Calculated properties

1. PbBaF6 in R-3m, O dopant on a F site (O_F), 8.33% O: r²SCAN (remark: doubtful) calculated maximum bandgap in the neighbourhood of the Fermi energy 3.916 eV
2. BiSrBaSbO6 in R3, Ti dopant on a Bi site (Ti_Bi), 1 in 4: r²SCAN calculated maximum bandgap in the neighbourhood of the Fermi energy 2.110 eV, calculated electronic gap between occupied and empty levels 0.000 eV
3. cubic BaSnO3 in Pm-3m, Fe substituting for Sn, 1 in 8: GGA-PBEsol (remark: doubtful) calculated maximum bandgap in the neighbourhood of the Fermi energy 0.591 eV; vs experiment: undoped BaSnO3 (perovskite, Pm-3m): band gap = 3.1 eV
4. Nb6Mg3O11 in P-3m1, Ba dopant on a Mg site (Ba_Mg) (6-fold site), 1 in 6: r²SCAN calculated maximum bandgap in the neighbourhood of the Fermi energy 0.784 eV, calculated electronic gap between occupied and empty levels 0.784 eV
5. ordered In0.5Ga0.25Al0.25P in Pc, neutral Al self-interstitial (Al_i), 32-atom cell: HSE calculated maximum bandgap in the neighbourhood of the Fermi energy 1.050 eV, calculated electronic gap between occupied and empty levels 0.000 eV; vs experiment: undoped In0.5Ga0.25Al0.25P (alloy, F-43m): band gap = 2.25 eV (disordered alloy, at direct-indirect crossover composition)
6. NbAlLu2O7 in Cm, neutral Nb self-interstitial (Nb_i), 33-atom cell: HSE calculated maximum bandgap in the neighbourhood of the Fermi energy 3.344 eV, calculated electronic gap between occupied and empty levels 1.783 eV, total magnetization of the cell 1 μB, maximum spin magnetic moment on a single atom 0.403 μB
7. ScNaRb2Br6 in I4/m, I dopant on a Br site (I_Br) (2-fold site), 1 in 30: r2SCAN+rVV10 calculated maximum bandgap in the neighbourhood of the Fermi energy 3.477 eV, calculated electronic gap between occupied and empty levels 3.477 eV
8. BiNaF6 in R-3: HSE (remark: doubtful) calculated maximum bandgap in the neighbourhood of the Fermi energy 5.368 eV
9. zinc-blende GaAs in F-43m, Br substituting for As, 1 in 27: r2SCAN+rVV10 calculated maximum bandgap in the neighbourhood of the Fermi energy 0.805 eV, calculated electronic gap between occupied and empty levels 0.000 eV; vs experiment: undoped GaAs (zincblende, F-43m): band gap = 1.42 eV (297 K, earlier measurement quoted from literature)
10. HfSe3 in P21/m: optB86b-vdW calculated maximum bandgap in the neighbourhood of the Fermi energy 0.285 eV, calculated electronic gap between occupied and empty levels 0.285 eV; vs experiment: band gap = 1.02 eV
11. ordered Ga0.5Al0.5N in Cm, neutral Ga-on-Al antisite defect (Ga_Al) (site 2 of 3), 36-atom cell: PBEsol+D3 calculated maximum bandgap in the neighbourhood of the Fermi energy 2.922 eV, calculated electronic gap between occupied and empty levels 2.922 eV
12. AlBNP in R3m, Zn dopant on an Al site (Zn_Al), 1 in 13: HSE06+D3(BJ) calculated maximum bandgap in the neighbourhood of the Fermi energy 1.447 eV, calculated electronic gap between occupied and empty levels 0.000 eV
13. ordered InP0.5As0.5 in P3m1, Te dopant on a P site (Te_P) (site 3 of 4), 1 in 12: HSE calculated maximum bandgap in the neighbourhood of the Fermi energy 0.495 eV, calculated electronic gap between occupied and empty levels 0.000 eV
14. RhScSr3O6 in R-3c: DD-PBE0 calculated maximum bandgap in the neighbourhood of the Fermi energy 4.673 eV, calculated electronic gap between occupied and empty levels 4.673 eV
15. ordered CdSe0.75Te0.25 in R3m, P dopant on a Se site (P_Se) (site 3 of 3), 1 in 12: MS-B86bl calculated maximum bandgap in the neighbourhood of the Fermi energy 0.620 eV, calculated electronic gap between occupied and empty levels 0.000 eV
16. ordered AlP0.75As0.25 in Pmm2, neutral Al vacancy (V_Al) (next to 4 P), 32-atom cell: r2SCAN+D4 calculated maximum bandgap in the neighbourhood of the Fermi energy 0.946 eV, calculated electronic gap between occupied and empty levels 0.278 eV
17. Pb6S5Te in C2/m, neutral S vacancy (V_S) (site 2 of 3), 36-atom cell: HSE calculated maximum bandgap in the neighbourhood of the Fermi energy 0.615 eV, calculated electronic gap between occupied and empty levels 0.615 eV
18. fluorite CeO2, W dopant on a Ce site (W_Ce), 1 in 16: HSEsol calculated maximum bandgap in the neighbourhood of the Fermi energy 2.704 eV, calculated electronic gap between occupied and empty levels 0.487 eV, total magnetization of the cell 2 μB, maximum spin magnetic moment on a single atom 1.312 μB; vs experiment: undoped CeO2 (Fm-3m): band gap = 3.2 eV (approximate value)
19. AgKO2 in Pmmm, neutral O vacancy (V_O), 32-atom cell: HSEsol calculated maximum bandgap in the neighbourhood of the Fermi energy 1.337 eV, calculated electronic gap between occupied and empty levels 1.337 eV
20. ordered Hg0.25Zn0.75Te in Pmn21: GW (G0W0@PBEsol) calculated maximum bandgap in the neighbourhood of the Fermi energy 1.286 eV, calculated electronic gap between occupied and empty levels 1.286 eV
21. hexagonal Mg3BN3: SCAN0 calculated maximum bandgap in the neighbourhood of the Fermi energy 3.414 eV, calculated electronic gap between occupied and empty levels 3.414 eV
22. ordered Mg0.5Zn0.5Se in Pmc21, P dopant on a Se site (P_Se) (site 2 of 2), 1 in 16: HSE calculated maximum bandgap in the neighbourhood of the Fermi energy 1.689 eV, calculated electronic gap between occupied and empty levels 0.997 eV, total magnetization of the cell 1 μB, maximum spin magnetic moment on a single atom 0.402 μB
23. In2ScN3 in P-3m1, Ti dopant on a Sc site (Ti_Sc), 1 in 4: r2SCAN0 (remark: doubtful) calculated maximum bandgap in the neighbourhood of the Fermi energy 2.289 eV
24. wurtzite-stannite MnCu2GeS4, neutral S vacancy (V_S) (site 3 of 3), 32-atom cell: HSE calculated maximum bandgap in the neighbourhood of the Fermi energy 1.824 eV, calculated electronic gap between occupied and empty levels 1.824 eV, total magnetization of the cell 20 μB, maximum spin magnetic moment on a single atom 4.490 μB; vs experiment: undoped MnCu2GeS4 (Pmn21): band gap = 1.9 eV
25. ordered In0.75Ga0.25As in Pm, P dopant on an As site (P_As) (site 4 of 4), 1 in 16: PBE0+SOC calculated maximum bandgap in the neighbourhood of the Fermi energy 0.947 eV, calculated electronic gap between occupied and empty levels 0.947 eV; vs experiment: undoped In0.75Ga0.25As (alloy, F-43m): band gap = 0.57 eV (13 K, photoluminescence)
26. AgGaGeSe4 in I-4, In substituting for Ga, 1 in 5: B3PW91 calculated maximum bandgap in the neighbourhood of the Fermi energy 2.430 eV, calculated electronic gap between occupied and empty levels 2.430 eV; vs experiment: undoped AgGaGeSe4 (tetragonal): band gap = 2.27 eV
27. Cu3PSe4 in Pmn21, Pt substituting for Cu (site 2 of 2), 1 in 12: HSE calculated maximum bandgap in the neighbourhood of the Fermi energy 0.609 eV, calculated electronic gap between occupied and empty levels 0.000 eV; vs experiment: Cu3PSe4 (Pmn21): optical gap = 1.4 eV (at room temperature, by diffuse reflectance, on a powder)
28. GaSc6YN8 in Pmm2, neutral Y-on-Sc antisite defect (Y_Sc) (site 5 of 6), 32-atom cell: TASK (remark: doubtful: the cells may differ in a second way, such as a distortion that only some of them made, so their differences needn't come from the stated change) calculated maximum bandgap in the neighbourhood of the Fermi energy 1.051 eV, calculated electronic gap between occupied and empty levels 1.051 eV
29. LiLa2FeO6 in R-3, Ti substituting for La, 1 in 8: r²SCAN (remark: not the ground state; doubtful) calculated maximum bandgap in the neighbourhood of the Fermi energy 1.055 eV
30. hexagonal GaTe, Ir dopant on a Te site (Ir_Te), 1 in 16: rev-vdW-DF2 calculated maximum bandgap in the neighbourhood of the Fermi energy 0.424 eV, calculated electronic gap between occupied and empty levels 0.000 eV; vs experiment: GaTe (P63/mmc): smallest direct gap = 1.45 eV (film, optical transmission)
31. RhNiF6 in P312, neutral interstitial H (H_i), 24-atom cell: HSE12s calculated maximum bandgap in the neighbourhood of the Fermi energy 1.307 eV, calculated electronic gap between occupied and empty levels 0.539 eV, total magnetization of the cell 8 μB, maximum spin magnetic moment on a single atom 1.830 μB
32. Zn2PN3 in Cm: HSEsol calculated maximum bandgap in the neighbourhood of the Fermi energy 4.131 eV, calculated electronic gap between occupied and empty levels 4.131 eV; vs experiment: Zn2PN3 (Cmc21): band gap = 3.7 eV (powder, diffuse reflectance)